[PET-MAD-S 1.6 (machine-learned potential)] NiFeP₂Br₂ [Pm], under 9 GPa: average volume per atom = 15.6 Å³/atom
[DFT (PBEsol)] TaNbP2 [Pc], +3% biaxial strain in the (001) plane: average volume per atom = 16.0 Å³/atom
[DFT (PBEsol)] AsGa₂AlN₄ [P4̄m2], under 12 GPa: average volume per atom = 11.4 Å³/atom
[DFT (PBE)] ordered Cd₀.₅Zn₀.₅Se [P3m1]: average volume per atom = 26.5 Å³/atom
[rev-vdW-DF2] Hf₂TiS₃Se₃ [P3m1]: average volume per atom = 22.4 Å³/atom
[r2SCAN meta-GGA] NaHSeO₄ [P2₁/c], uniaxial strain ε = +2.4% along [001]: average volume per atom = 12.9 Å³/atom [experimental value: unstrained NaHSeO4 (P21/c): volume = 13.01 Å³/atom (diffraction)]
[rev-vdW-DF2] HgRb₄P₂ [R3̄m]: average volume per atom = 40.0 Å³/atom
[DFT (PBE)] TaAlSr₂O₆ [P4/mmm], +0.5% equibiaxial strain in (001): average volume per atom = 12.5 Å³/atom
[PBE+D3(BJ)] CuAu-ordered GaAlAs2 [P-4m2]: average volume per atom = 23.0 Å³/atom
[PET-OMat-S (machine-learned potential)] SnNiIn₂ [P4/mmm]: average volume per atom = 21.3 Å³/atom
[rVV10] WMo₂NbSe₈ [Pmm2], +1.5% equibiaxial strain in (010): average volume per atom = 22.2 Å³/atom
[SevenNet-l3i5 (machine-learned potential)] B11 CuTi, uniaxial strain ε = +1.6% along [100]: average volume per atom = 14.4 Å³/atom [experimental value: unstrained CuTi (P4/nmm): volume = 14.22 Å³/atom (diffraction)]
[vdW-DF-cx] ordered Cd₀.₅Zn₀.₅Ga₂O₄ [F4̄3m]: average volume per atom = 11.2 Å³/atom
[DFT (PBE)] Ni₃CoTi₂Si₆ [Amm2], uniaxial strain ε = +3% along [001]: average volume per atom = 14.2 Å³/atom
[DFT (PBEsol)] LiW2O4 [Fd-3m], at 3 GPa: average volume per atom = 10.1 Å³/atom
[DFT-LDA] HfSiC₂ [Pm]: average volume per atom = 11.8 Å³/atom
[PET-MAD-S 1.6 (machine-learned potential)] NaZnGa8 [C2/m]: average volume per atom = 19.5 Å³/atom
[DFT (PBEsol)] B27 TiSi, under 2.5 GPa: average volume per atom = 14.3 Å³/atom
[MACE-MPA-0 (machine-learned potential)] Bi₂NiFe [Cmmm]: average volume per atom = 20.4 Å³/atom
[DFT (PBEsol)] SiO₂ [Fd3̄m]: average volume per atom = 17.0 Å³/atom [experimental value: volume = 15.04 Å³/atom (diffraction)]
[PBEsol+D3] ordered Mg₀.₂₅Cd₀.₂₅Zn₀.₅O [Amm2]: average volume per atom = 13.2 Å³/atom
[MACE-MPA-0 (machine-learned potential)] MoCo2Si6 [P-3m1], at 5 GPa: average volume per atom = 13.4 Å³/atom
[DFT (PBE)] ZrBaS₃ [P6₃/mmc]: average volume per atom = 25.9 Å³/atom
[DFT-LDA] LiSbO₂ [Pmma] (remark: doubtful: it relaxed to a cell whose proportions differ from the given one's by over 8%): average volume per atom = 12.7 Å³/atom